hcp Mg [P63/mmc] / r²SCAN / volume 22.6 Å³ per atom [expt.: volume 23.79 Å³/atom (diffraction)]
B₆Sb₅As [Cm] / PET-OMAD-S (machine-learned potential) / volume 17.1 Å³ per atom
ordered AlAs₀.₅Sb₀.₅ [P4̄m2], under biaxial strain of -1% in the (001) plane / PBEsol+SOC / volume 25.7 Å³ per atom
NbMo [Pm-3m] / GGA-PBEsol / volume 16.3 Å³ per atom
ordered Mg₀.₅Zn₀.₅O [P6̄m2], under biaxial strain of -2% in the (0001) plane / GGA-PBEsol / volume 10.9 Å³ per atom
magnesium oxide (MgO), at 3 GPa / GGA-PBEsol / volume 9.2 Å³ per atom [expt.: MgO (Fm-3m) at ambient pressure: volume 9.34 Å³/atom (296 K, diffraction)]
layered LiCoO2 [R-3m] / PBE+U / volume 8.3 Å³ per atom [expt.: volume 8.06 Å³/atom (diffraction)]
CoRu₃Al₄ [Im3̄m] / PET-OMAD-S (machine-learned potential) / volume 12.7 Å³ per atom
Ge₅Sn [I4̄m2] / GGA-PBEsol / volume 24.7 Å³ per atom
ordered Ga₀.₅Al₀.₅Sb [P3m1] / PBEsol+D3(BJ) / volume 27.9 Å³ per atom
ordered Hf₀.₇₅Ti₀.₂₅N [P6̄m2] / GGA-PBEsol / volume 10.9 Å³ per atom
TaW₂ [P3̄m1] / GGA-PBEsol / volume 16.2 Å³ per atom
ordered CuAl₀.₅Ga₀.₅Se₂ [I4̄] / PET-OMAD-S (machine-learned potential) / volume 21.4 Å³ per atom
Ti₃HfCN₃ [P4mm] / SevenNet-l3i5 (machine-learned potential) / volume 10.4 Å³ per atom
BaGe [Cmcm] / GGA-PBEsol / volume 31.6 Å³ per atom [expt.: volume 32.45 Å³/atom (diffraction)]
RhAg [P3m1] / DFT-LDA / volume 14.6 Å³ per atom